DFT results

Q: What does GW (G0W0 from PBE) give for gallium(II) sulfide (GaS) (space group P6̄m2) ((0001) in-plane biaxial strain of +3%)?
A: The theoretical energy gap is 1.89 eV.
In experiments on unstrained GaS (beta polytype, hexagonal, P63/mmc), the band gap is 2.59 eV (77 K).

Q: What does HSE06@PBE give for zinc-blende ZrC (space group F-43m)?
A: The theoretical energy gap is 1.15 eV.

Task: estimate the r2SCAN meta-GGA result for Sc₂GeSiO₇ (space group Cm).
Answer: theoretical energy gap 5.03 eV

Q: What does rVV10 give for Sn₂Ge₂SSe₃ (space group Pm) (+1.5% shear deformation between [001] and [100])?
A: The theoretical energy gap is 0.75 eV.

Q: What does r2SCAN meta-GGA give for lithium aluminum telluride (LiAlTe₂) (space group I4̄2d) (cell parameters taken from LiGaTe₂)?
A: The theoretical energy gap is 2.77 eV.

Q: What does DFT (PBE) give for zirconium titanate (ZrTiO₄) (space group P4/mmm)?
A: The theoretical energy gap is 1.37 eV.
When ZrTiO4 (alloy, Pbcn) is measured, the band gap is 3.65 eV (diffuse reflectance at room temperature).

Task: estimate the rSCAN result for Li₅TaO₅ (space group C2/m) (+1.6% uniaxial strain parallel to [100]).
Answer: theoretical energy gap 4.29 eV

Q: What does HSE06@PBE give for monoclinic hafnium oxide ((100) in-plane biaxial strain of +3%)?
A: The theoretical energy gap is 5.71 eV.
Experimentally, unstrained HfO2 (monoclinic, P21/c) has a band gap of 6.0 eV (approximate).